DFT results

* trigonal magnesium orthogermanate (space group P-3m1): rigid-ion Morse (force field) V/N 11 Å³/atom; vs measured: Mg2GeO4 (Fd-3m): volume = 10.01 Å³/atom (diffraction)